Calculated properties

| crystal | symmetry | system | method | remark | result | measured |
|---|---|---|---|---|---|---|
| tetragonal MgGa$_2$Te$_4$ | I-4 | temperature: 300, carriers: electrons, doping: 19 | DFT-r2SCAN | - | second-best-axis μ$_n$ at 300 K computed with AMSET 89 cm²/(V s); polar optical phonon (POP) fraction of intrinsic electron scattering at 300 K 98 %; AMSET-calculated mobility at 300 K for an electron concentration of 10¹⁹ cm⁻³ 105 cm²/(V s); σ (AMSET, n$_e$ = 10¹⁹ cm⁻³, T = 300 K) 169 S/cm; CBM deformation potential E$_{def}$ 1.1 eV; optical dielectric constant (AMSET input) 7.7 | - |
| hexagonal lithium sulfate | P6$_3$/m | - | r2SCAN+rVV10 | without LO-TO splitting | highest Γ-point phonon frequency 1195 cm⁻¹ | Li2SO4 (P21/c): highest zone-centre phonon = 1194 cm⁻¹ (Raman) |
| orthorhombic Sr$_2$CaPbO$_4$ | Fmm2 | - | DFT-r2SCAN | - | ρ$_{calc}$ 6.06 g/cm3; signed distance to the hull of all other phases (positive above) 43 meV atom⁻¹; crystal binding energy relative to isolated atoms 5.04 eV/atom | - |
| monoclinic BiB$_3$S$_6$ | P2$_1$/c | - | DFT-r2SCAN | - | high-frequency dielectric constant 5.40 | - |
| monoclinic Nd$_2$Ti$_3$O$_9$ | C2/m | - | DFT-r2SCAN | - | high-frequency dielectric constant 5.66; minimum optical phonon frequency at q = 0 57 cm⁻¹; maximum phonon frequency ω$_{max}$ at Γ (with NAC) 946 cm⁻¹; mean infrared-active phonon frequency 115 cm⁻¹ | - |
| hexagonal FrV$_3$O$_6$(TeO$_3$)$_2$ | P6$_3$ | - | DFT-r2SCAN | - | lowest principal piezoelectric d coefficient (E ∥ polar axis) 1.1 pC/N; largest squared coupling factor of the thickness-shear mode 0.4 %; max. clamped-film piezoelectric constant e31,f 0.46 C m⁻²; highest thin-film figure of merit for energy harvesting (e31,f²/ε) 2.3 GPa | - |
| tetragonal ordered Mg$_{0.25}$Hg$_{0.5}$Zn$_{0.25}$S | I-42m | - | DFT-r2SCAN | - | mean atomic volume 23.4 Å³ per atom | - |
| tetragonal BaMg$_2$PbSn | P4/nmm | - | DFT-PBEsol | - | ρ$_{ph}$(300 K) along the most conductive axis 14.27 μΩ·cm; ratio of the resistivity along the least conductive direction to that along the most conductive 38.10; phonon contribution to the electrical resistivity at 77 K (Ziman formula) 4.67 μΩ·cm; phonon-limited TCR at 300 K 0.343 % per K; Drude relaxation time at 300 K 13.0 fs; Drude plasma frequency ω$_p$ from PBEsol 4.22 eV | - |
| Mg2ZnIn | P4/mmm | - | DFT-PBEsol | - | E$_{form}$ -0.07 eV/atom | - |
| monoclinic NaLi$_2$NbSe$_4$ | C2/m | - | a symmetry test for polarity (on r2SCAN+rVV10's structure) | - | ideal switching field 0.0 MV/cm | - |
| tetragonal zirconium silicon telluride | P4/nmm | - | optB86b-vdW | - | magnetization M 0.00 μB per atom | - |
| PdAg4Zn4In | P4mm | - | PBEsol, quasi-harmonic to first order | - | orientationally averaged linear TEC α at T = 300 K (GGA-PBEsol) 21.8 ppm/K; GGA-PBEsol mean Grüneisen coefficient at 300 K 2.85; isochoric thermal pressure coefficient at 300 K calculated with the PBEsol functional 7.36 MPa/K | - |
| Ba2YCu3O7 | Pmmm | - | DFT-PBEsol | - | magnetization M 0.00 μB per atom | - |
| monoclinic PdRuAs$_2$S$_2$ | P2$_1$ | - | r2SCAN+rVV10 | - | lowest optical phonon frequency 131 cm⁻¹; maximum phonon frequency ω$_{max}$ at Γ (with NAC) 384 cm⁻¹ | - |
| monoclinic RbSeO$_2$F | Cm | - | DFT-r2SCAN | - | dn_avg/dP 34.47 10⁻³ per GPa; maximum stress-optic coefficient 19.9 per TPa; maximum M$_2$ (longitudinal acoustic mode) 53.52 10⁻¹⁵ s³/kg | - |
| CuInSi2As4 | P-42m | - | DFT-HSE06 | - | calculated energy band gap 0.40 eV | - |
| triclinic Re4Se3S5 | P1 | - | r2SCAN with spin-orbit coupling | - | r2SCAN spin splitting at the valence band maximum 36 meV; r2SCAN spin splitting at the conduction band minimum 2 meV; CBM Rashba splitting parameter calculated with r²SCAN 0.08 eV Å; uniaxial spin fraction at the CB edge (r2SCAN) 77 %; overall weight of one spin axis in the CB-edge spin texture with the r2SCAN meta-GGA 77 % | - |
| orthorhombic Sr$_3$Pd$_3$CdAs$_4$ | Pmmm | - | DFT-r2SCAN | - | calculated energy band gap 0.00 eV | - |
| tetragonal Na$_2$ZnSiS$_4$ | I-4 | - | DFT-r2SCAN | - | ρ$_{calc}$ 2.52 g/cm3; signed distance to the hull of all other phases (positive above) 17 meV atom⁻¹; crystal binding energy relative to isolated atoms 3.64 eV/atom | - |
| hexagonal KSrBi | P6$_3$/mmc | - | DFT-r2SCAN | - | mean atomic volume 37.1 Å³ per atom | - |
| orthorhombic CaRh$_2$O$_4$ | Pmmn | temperature: 300, grain: 20 | Boltzmann equation in r2SCAN | - | isotropic average of the lattice thermal conductivity tensor at 300 K (Boltzmann transport, r2SCAN meta-GGA) 26.73 W/(m K); minimum principal component of κ$_{ph}$(300 K) from the BTE at the r²SCAN level 8.28 W/(m K); max-to-min anisotropy ratio of the phonon thermal conductivity at 300 K from r²SCAN BTE calculations 5.14; mean phonon Γ/ω at 300 K (r2SCAN BTE) 0.7 %; Wigner coherence term as a fraction of the total lattice thermal conductivity at 300 K (r2SCAN, Boltzmann transport) 1 %; lattice thermal conductivity κ$_L$ at 300 K with 20 nm grains (r2SCAN) 8.4 W/(m K) | - |
| monoclinic ordered TaNiGe$_{0.125}$Si$_{0.875}$ | Pm | - | DFT-r2SCAN | - | compression modulus 235 GPa | - |
| cubic RhCdSb | F-43m | - | PBEsol with the coupling to phonons | - | γ 7.38 mJ/(mol K²) | - |
| tetragonal BaZnGaSn$_2$ | I4mm | - | phonons alone in r2SCAN, at 300 K | - | electron MFP at 300 K from r²SCAN 12.8 nm | - |
| MgZn3Ti2O8 | Cc | - | DFT-HSE06 | - | calculated energy band gap 3.50 eV | - |
| hexagonal yttrium bromide | P6$_3$/m | - | r2SCAN+rVV10 | - | magnetization M 0.00 μB per atom | - |
| Pd3TlBiS2 | R-3m | - | DFT-r2SCAN | - | ρ$_{calc}$ 9.08 g/cm3; signed distance to the hull of all other phases (positive above) 41 meV atom⁻¹; crystal binding energy relative to isolated atoms 3.60 eV/atom; electronic density of states at the Fermi level N(E$_F$) 0.48 per eV per atom | - |
| cubic PtSbTe | P2$_1$3 | - | DFT-r2SCAN | - | magnetization M 0.00 μB per atom | - |
| orthorhombic YAuGa | Pnma | wavelength: 633, thickness: 10 | PBE, from the optical spectrum | - | conduction-electron plasma energy 3.95 eV | - |
| rhombohedral Tl$_2$Ta$_3$S$_6$ | R32 | - | r2SCAN+rVV10 | - | magnetization M 0.00 μB per atom | - |
| tetragonal HfZrAu | I4mm | - | DFT-PBEsol | - | 300 K nanowire resistivity for a square cross section 8 nm on a side 50.5 μΩ·cm | - |
| LaCdAsO | P4/nmm | - | DFT-r2SCAN | - | magnetization M 0.00 μB per atom | - |